First-principles data

PET-OMat-S (machine-learned potential) predicts that an orthorhombic Ag3Sn(100) slab (9.8 Å thick film) has a surface energy of 0.53 J/m2. HSE06 predicts that neutral antisite Ag on the Tc sublattice in AgTcO4 (silver technetium oxide) in I41/a, #88 (24 atoms per supercell) has a calculated widest gap near the Fermi level of 0.363 eV and a calculated gap between filled and empty levels of 0.000 eV. PBEsol gives a (101)-oriented surface of HfWO4 (hafnium tungsten oxide) in P4/mmm, #123 (11.5 Å thick film) a surface energy of 1.04 J/m2. PBEsol predicts that a hexagonal close-packed Os(10-11) slab (12.5 Å thick film) has a work function of 5.37 eV. Experiment gives Os (hcp, P63/mmc) a work function of 5.93 eV. PET-OMAD-S (machine-learned potential) predicts that cubic antiperovskite Sr3NBi has a volume of 27.6 Å³/atom. PBE predicts that a (100)-oriented surface of WVO4 (tungsten vanadium oxide) in Cmmm, #65 (6.6 Å thick film) has a surface energy of 0.70 J/m2. PBEsol gives neutral antisite C on the Al sublattice in V2AlC MAX phase (32 atoms per supercell) a density of states within about 0.4 eV of the Fermi level of 0.582 states/eV per atom. PET-OMat-S (machine-learned potential) gives a Ta2GeTe(010) slab in Imm2, #44 (7.2 Å thick film) a surface energy of 1.47 J/m2. PBE+D3(BJ) predicts that a freestanding sheet of rhombohedral MoS2 (number of layers: 2) (remark: doubtful) has an ionization energy of 5.41 eV. Experiment gives MoS2 (2H monolayer, P63/mmc) an ionisation energy of 6.02 eV (monolayer, UPS). r2SCAN gives the (010) surface of ZrSn2 in Fddd (9.7 Å film) a calculated band gap of 0.00 eV. PBEsol gives a Ca4SiGe(101) slab in P4/mmm, #123 (12.3 Å thick film) an electron affinity of 2.23 eV. SCC-DFTB (tight binding) predicts that an Ag(10-11) slab in R-3m, #166 (12.3 Å thick film) has a surface energy of 1.11 J/m2. In experiments on Ag (Fm-3m), the mean surface energy is 1.14 J/m² (crystal-vapour). PBE gives a neutral vacant Mg site in MgZn4O5 (magnesium zinc oxide) in R-3m, #166 (40 atoms per supercell) a largest spin moment on one atom of 0.125 μB. HSE06@PBE predicts that HfSnO4 (hafnium tin oxide) in Cmmm, #65 has a calculated band gap of 4.37 eV. PET-OMat-S (machine-learned potential) gives La2Zn6PbSi3 (lanthanum zinc lead silicide) in P-6m2, #187 a highest zone-centre vibration of the computed cell of 299.5 cm⁻¹. PBEsol gives a neutral vacant Ge site (site 2 of 2) in MgZnGe2Sb4 in I-4, #82 (32-atom simulation cell, with respect to the elemental phases) (remark: doubtful) a formation energy of 1.15 eV. r2SCAN predicts that Al3InP4 in P-43m has a density of 3.064 g/cm³, a mean distance to the nearest neighbour of 2.398 Å, a lattice constant a of 5.574 Å, a mean distance from Al to its 4 nearest neighbours of 2.380 Å and a mean distance from In to its 4 nearest neighbours of 2.521 Å. PBEsol predicts that Y2Sc3N5 (yttrium scandium nitride) in C2/m, #12 has a lattice constant a of 10.86 Å, a lattice constant b of 3.282 Å, a lattice constant c of 8.048 Å, a density of 5.096 g/cm³, a mean distance to the nearest neighbour of 2.247 Å and a β of the conventional cell of 119.6 °. PBEsol predicts that an α-WP2(100) slab (11.1 Å thick film) has a surface energy of 1.80 J/m2. r2SCAN+D4 gives In2Ga6Te2SbSe5 in Cm, #8 (dopants on mutually distant sites) a calculated widest gap near the Fermi level of 0.242 eV and a calculated gap between filled and empty levels of 0.000 eV. MACE-MPA-0 (machine-learned potential) gives the (010) surface of CoNiGeSi in P21/m (6.5 Å film) a surface energy of 1.70 J/m2. PET-OMat-S (machine-learned potential) predicts that neutral H at an interstitial site in rocksalt ZrN in Fm-3m, #225 (32-atom supercell, N-rich conditions) has a formation energy of 1.35 eV. PBEsol predicts that a (11-20)-oriented surface of MgCdTe2 (magnesium cadmium telluride) in P3m1, #156 (6.9 Å thick film) has a calculated smallest direct gap of 2.194 eV. PBE gives HfGeZrTiO8 in P2, #3 a density of 5.587 g/cm³, a mean distance to the nearest neighbour of 1.946 Å, a lattice constant a of 5.477 Å, a lattice constant b of 5.494 Å, a lattice constant c of 5.790 Å and a β of the conventional cell of 117.9 °. MS2 predicts that VTaTe4 (vanadium tantalum telluride) in P2/m, #10 has a net magnetic moment of 0.27 μB/atom. PBE gives a substitutional Ti impurity at the Sc site in ScBiFe2O6 (scandium bismuth iron oxide) in R3, #146 (1/4 substitution) (remark: not the ground state) a density of states within about 0.4 eV of the Fermi level of 0.299 states/eV per atom, a spin polarisation near the Fermi level of -46.10 %, a net spin moment of the cell of 39 μB and a largest spin moment on one atom of 3.657 μB. WC predicts that a neutral vacant Ta site (site 2 of 2) in KLiTa2O6 (potassium lithium tantalum oxide) in C2, #5 (30-atom simulation cell, with respect to the elemental phases) (remark: doubtful: it includes the strain energy of another functional's geometry) has a formation energy of 15.86 eV. LDA gives a substitutional W impurity at the Mo site in TiMoSi4 (titanium molybdenum silicide) in F222, #22 (1/6 substitution) (remark: doubtful: it includes the strain energy of another functional's geometry) a substitution energy of 0.45 eV. PBEsol gives Ga3AlP3Sb in Pmm2 a hole mass (harmonic mean over directions) of 0.294 m_e, a shear modulus (Hill average) of 44.40 GPa, a Young's modulus (Hill average) of 111.3 GPa and a highest zone-centre vibration of the computed cell of 419.8 cm⁻¹. r2SCAN+D3(BJ)-ATM predicts that a neutral vacant Ge site in MgGa2GeN4 in I-4, #82 (40 atoms per supercell) has a calculated widest gap near the Fermi level of 0.924 eV and a calculated gap between filled and empty levels of 0.791 eV. r2SCAN predicts that GeC2O6 in C222, #21 has a mean electron effective mass of 0.69 m_e. PBE predicts that a substitutional Au impurity at the Cd site in a sheet of CdBr2 (cadmium bromide) (1/12 substitution) has a net spin moment of the cell of 1 μB and a largest spin moment on one atom of 0.373 μB.